At the PBEsol level, Al2BGaP4 (R3m, rhombohedral) (+2.4% biaxial strain in the (0001) plane, other dimensions held) shows a calculated electronic band gap of 0.78 eV.
According to PBEsol+D3, BaSrBiF (P4/nmm) (on the lattice of BaCaBiF) has a calculated electronic band gap of 0.54 eV.
At the WC level, Ba2BiO6Sc (R-3, rhombohedral) (+1% biaxial strain in the (0001) plane) shows a calculated electronic band gap of 1.89 eV.
At the OFR2 level, Ni2Si2Yb (I4/mmm, tetragonal) (remark: 4f levels left out) shows a calculated electronic band gap of 0.00 eV.
At the HSE06 level, MoTlOCl4 (C2) (+0.75% biaxial strain in the (100) plane) shows a calculated electronic band gap of 1.83 eV.
According to DSH, GeO8SnZr2 (Cmmm, orthorhombic) has a calculated electronic band gap of 4.48 eV.
At the HSE06 level, ordered Mg0.5Zn0.5Se (P-4m2, tetragonal) shows a calculated electronic band gap of 2.92 eV.
At the r2SCAN level, BaS2 (Immm) (remark: doubtful: two programs disagree under PBEsol) shows a calculated electronic band gap of 1.30 eV. Experimentally, BaS2 (C2/c) has a band gap of 2.72 eV (nanostructure, diffuse reflectance).
According to HSE06, Al3As3In2P2 (R3m, rhombohedral) (-1% biaxial strain in the (0001) plane) has a calculated electronic band gap of 2.08 eV.
According to HSE06, SrPdAg4 (P-6m2) (-3% biaxial strain in the (10-10) plane, other dimensions held) has a calculated electronic band gap of 0.00 eV.
According to r2SCAN, NiRhZn2 (Fm-3m, cubic) has a calculated electronic band gap of 0.00 eV.
At the LDA level, HgCN2 (mercury(II) cyanamide) (P21/c, monoclinic) (-2.4% uniaxial strain along [001]) shows a calculated electronic band gap of 1.86 eV.